Calculated properties

Formula & Symmetry & Case & expt. & Theory & Remark & Volume per atom [A^3/atom] \\
\hline
YTi2S4I & P4/mmm & - & - & PET-OMAD-S (machine-learned potential) & - & 24.7 \\
Co2Pt3Pd2 & C2/m, no. 12 & spins alternating (010) planes & - & r²SCAN & doubtful: the cell isn't fully relaxed & 14.4 \\
C8H8N4O2 & P2_1/c, no. 14 & - & volume 8.95 Å³/atom (100 K, diffraction) & rVV10 & - & 8.8 \\
Rb2KCu3Sb2 & R-3m, no. 166 & - & - & r²SCAN & - & 30.7 \\
SrW2O6 & C2/m & - & - & r2SCAN-L & - & 14.1 \\
WV3O8 & Cmmm, no. 65 & +1% biaxial strain in the (001) plane & - & PET-OMat-S (machine-learned potential) & - & 11.1 \\
BeCu2GeS4 & I-4, no. 82 & -1% biaxial strain in the (001) plane & - & HSE06 & - & 17.1 \\
SnGe3SSe3 & I4mm, no. 107 & - & - & MACE-MPA-0 (machine-learned potential) & - & 23.6 \\
SrH2F4 & Fddd, no. 70 & - & - & HSE06 & - & 12.6 \\
Ca2ZnSi & Fm-3m, no. 225 & - & - & HSE06 & - & 23.9 \\
LaYMnRh2 & Pmmm, no. 47 & - & - & r²SCAN & - & 21.4 \\
Mo6Al7 & R-3m & - & - & EAM (force field) & doubtful: it relaxed to a cell whose proportions differ from the given one's by over 8% & 16.2 \\